First-principles data

Within r2SCAN+rVV10, KLaSbH (P4/nmm) is found to have a net magnetization of 0.00 μB per atom.
ScPdSi (Pnma) was studied in DFT-r2SCAN, where its net magnetization equals 0.00 μB per atom.
Ca$_2$H$_2$S$_3$ (P$\bar{3}$m1) was studied in DFT-r2SCAN, where its net magnetization equals 0.00 μB per atom.
Within r2SCAN+rVV10, thallium oxyfluoride (TlOF) (Pmmn) is found to have a net magnetization of 0.00 μB per atom.
Within r2SCAN+U, SrNiF$_6$ (R$\bar{3}$m) is found to have a net magnetization of 0.00 μB per atom.
Within DFT-r2SCAN, Nb3Mo2Si3 (P63/mcm) is found to have a net magnetization of 0.00 μB per atom.
thulium disulfide (TmS$_2$) (P2$_1$/c) was studied in DFT-r2SCAN (remark: 4f moments left out), where its net magnetization equals 0.00 μB per atom.
Within DFT-r2SCAN, K$_3$RhBr$_6$ (P2$_1$/c) is found to have a net magnetization of 0.00 μB per atom.
Within DFT-r2SCAN, cubic Laves phase ScNi$_2$ is found to have a net magnetization of 0.00 μB per atom.
Sr3Pd2As2 (Immm) was studied in DFT-r2SCAN, where its net magnetization equals 0.00 μB per atom.
Within DFT-r2SCAN, Hf$_2$TiSeS$_5$ (R$\bar{3}$m) is found to have a net magnetization of 0.00 μB per atom.
As measured, UCoSn (P-62m) has a saturation moment per atom of 0.4033 μB. UCoSn (P$\bar{6}$2m) was studied in DFT-r2SCAN, where its net magnetization equals 0.71 μB per atom.